r2SCAN+rVV10 gives Bi4Se5 (space group No. 164) an average volume per atom of 29.5 Å3/atom.
r2SCAN meta-GGA predicts that HfNi2N (space group P21/c) has an average volume per atom of 11.3 Å3/atom.
r2SCAN meta-GGA predicts that full-Heusler Fe2TiGe (space group Fm-3m) has an average volume per atom of 11.8 Å3/atom.
r2SCAN+U predicts that MnCrO4 (manganese(II) chromate) (space group No. 65) has an average volume per atom of 9.4 Å3/atom. When MnCrO4 (Cmcm) is measured, the volume is 12.84 Å³/atom (298 K, diffraction).
r2SCAN meta-GGA gives Th5Ir2Pt2Cd (space group No. 10) an average volume per atom of 24.6 Å3/atom.
r2SCAN+rVV10 predicts that Y2Pt2Te5 (space group No. 12) (no spin) has an average volume per atom of 29.5 Å3/atom.
r2SCAN+rVV10 gives Y2CoSe2F4 (space group No. 8) an average volume per atom of 15.7 Å3/atom.
r2SCAN meta-GGA gives CaAl4As4S (space group No. 156) an average volume per atom of 22.9 Å3/atom.